Simulation summary

According to PET-OMAD-S (machine-learned potential), NaBe4As3 (P4/mmm) has a ΔEf of -0.21 eV atom⁻¹.
At the rev-vdW-DF2 level, Br5HfIK2 (No. 107) (remark: doubtful) shows a conduction-band effective mass of 1.16 mₑ.
At the r2SCAN level, Al3GaP4S12Se4 (No. 1) shows a conduction-band effective mass of 0.83 mₑ.
According to vdW-DF3-opt2, Cs2NbBr2I4 (I4/mmm) has a D(E) averaged from about 0.2 eV below to about 0.2 eV above EF of 1.026 states/eV per atom.
According to r2SCAN, Li2AlBSe4 (I-4) has a calculated bandgap of 3.05 eV.
At the MS0 level, AlCuSTe (No. 40) (remark: doubtful: it includes the strain energy of another functional's geometry) shows a ΔEf of -0.53 eV atom⁻¹.
According to HSE06, AlCu4Pt2 (No. 160) has a D(E) averaged from about 0.2 eV below to about 0.2 eV above EF of 0.298 states/eV per atom.
According to LDA, CuRbSe (No. 194) has a calculated bandgap of 0.22 eV.
According to LAK, Rb3OsS4 (I4/mmm) has a magnetization M of 0.15 μB per atom.
According to PBE0, CoF4Ge (No. 15) has a calculated bandgap of 5.27 eV.
According to RPA@r2SCAN, GeIr (No. 194) has a ΔEf of -0.25 eV atom⁻¹. Experiment gives GeIr (Pnma) a formation enthalpy of -66.2 kJ/mol (by direct synthesis calorimetry).
According to LDA, RhSn5U (No. 123) has an atomic volume of 22.1 Å^3/atom.
According to HSE06, Cu2O3Sr (No. 59) (-3% strain applied along the [001] axis) has a calculated bandgap of 0.00 eV.
According to PET-MAD-S 1.6 (machine-learned potential), BaPb4Se5 (No. 71) has an atomic volume of 30.9 Å^3/atom.
According to PBEsol, CaZn (No. 63) (strained +2.4% in shear between [100] and [010]) (remark: doubtful) has an average electron speed at the Fermi level of 4.464 10⁵ m/s.
At the HSE06 level, Ca4PS2Cl (I4/mmm) shows a calculated minimum direct band gap of 2.412 eV, a G_VRH of 35.79 GPa, a Young's modulus E in the Hill approximation of 87.01 GPa, an elastic stiffness constant C11 of 122.4 GPa, an elastic stiffness constant C12 of 22.20 GPa and an elastic stiffness constant C13 of 21.22 GPa.